{"compound": "Mg2Si", "space_group": "Fm-3m", "system": "(001) biaxial strain, ε = -2.25%", "method": "PBEsol+D3(BJ)", "volume [Å^3/atom]": 20.0, "experiment": "unstrained Mg2Si (Fm-3m): volume 21.22 Å³/atom (diffraction)"}
{"compound": "zinc blende ZnS", "space_group": "F-43m", "method": "GGA-PBE", "volume [Å^3/atom]": 20.2, "experiment": "volume 19.09 Å³/atom (diffraction)"}
{"compound": "Cu2ZnO3", "space_group": "P-3m1", "method": "SevenNet-l3i5 (machine-learned potential)", "volume [Å^3/atom]": 9.7}
{"compound": "ZrTiN2", "space_group": "P-6m2", "method": "DFT-LDA", "volume [Å^3/atom]": 10.3}
{"compound": "HfIr3", "space_group": "Pm-3m", "method": "r²SCAN", "volume [Å^3/atom]": 15.3, "experiment": "volume 15.23 Å³/atom (diffraction)"}
{"compound": "zinc blende SnGe", "system": "(001) biaxial strain, ε = +0.8%", "method": "r²SCAN+D3(BJ)", "volume [Å^3/atom]": 28.5}
{"compound": "fcc Ir", "space_group": "Fm-3m", "method": "DFT-LDA", "volume [Å^3/atom]": 14.0, "experiment": "volume 14.15 Å³/atom (diffraction)"}
{"compound": "bcc Rb", "method": "GGA-PBEsol", "volume [Å^3/atom]": 86.2, "experiment": "volume 88.70 Å³/atom (90 K, diffraction)"}